DFT results

Calculations on LaScB2O6 in R-3 (under uniaxial strain of -1.5% in the [11-20] direction) with r²SCAN yield a computed VBM–CBM gap of 5.30 eV.
With GGA-PBEsol, we obtain for CoCu3 in Cmmm (under uniaxial strain of +1% in the [100] direction) a lattice parameter a of 5.104 Å, a b-axis length of 7.142 Å, a c of 2.454 Å, a density of 9.266 g/cc, an average nearest-neighbor distance of 2.454 Å and a shortest center-to-vertex distance in the Cu coordination polyhedron of 2.454 Å.
With PET-OMat-S (machine-learned potential), we obtain for In3GaPSb2As in Pmm2 (-3% [001] uniaxial strain, lateral dimensions fixed) an E(ε) − E(0) of 5.968 meV atom⁻¹ and a uniaxial stress (tension positive) of -2.106 GPa.
Calculations on Ga7AlAs8 in P3m1 with HSE06@PBE yield a computed VBM–CBM gap of 1.31 eV.
With GGA-PBEsol, we obtain for FeNi5 in P-3m1 (at 4 GPa) a net spin moment of 0.96 μ_B/atom.
With AM05, we obtain for TaNbAsP in Pc (+0.8% biaxial strain in the (010) plane) a computed VBM–CBM gap of 0.00 eV.
With HSE06@PBE, we obtain for 2H-WSSe (ε_biax = -2% in the (0001) plane) a computed min. direct gap of 2.524 eV. Experimentally, WSSe (alloy, P63/mmc) has an optical gap of 1.77 eV (1 layer, micro-photoluminescence peak).
Calculations on ScTiInC in P-6m2 (sheared by +5.4% between the [0001] and [11-20] axes) with PET-OMat-S (machine-learned potential) yield an E(ε) − E(0) of 7.831 meV atom⁻¹ and a stress in shear of 2.684 GPa.